According to DFT-PBEsol, orthorhombic AuSn2Sb2(100) in #41 (6.6 Å film) has a density of states within about 0.2 eV of the Fermi level of 0.590 states/eV per atom.
At the DFT-r2SCAN level, Al on the In site in hexagonal Au2InGa2 in #194 (1 in 6) shows a substitution energy of -0.05 eV.
According to WC, MoSiC2 in P63mc (remark: doubtful: it includes the strain energy of another functional's geometry) has a formation energy of 0.28 eV/atom.
At the DFT (LDA) level, trigonal ordered MoSe1.5Te0.5 in #156 (under -1.5% of biaxial strain in the (0001) plane) shows a calculated widest gap near the Fermi level of 0.569 eV and a calculated gap between filled and empty levels of 0.569 eV. In experiments on MoSe1.5Te0.5 (alloy, P63/mmc), the optical gap is 1.42 eV (1 layer, photoluminescence peak).
At the AM05 level, rhombohedral ordered LiTa0.5Nb0.5O3 in #146 shows a calculated band gap of 3.38 eV.
At the DFT-r2SCAN level, tetragonal LiSc(100) in #129 (8.0 Å film) (remark: doubtful: it includes the strain energy of another functional's geometry) shows a surface energy of 0.93 J/m2.
At the DFT-PBE level, Hf2NP in R-3m shows a density of states within about 0.4 eV of the Fermi level of 0.259 states/eV per atom.
According to DFT (LDA), monoclinic MgGeO3(100) in #12 (21.3 Å film) has an ionization potential of 6.66 eV.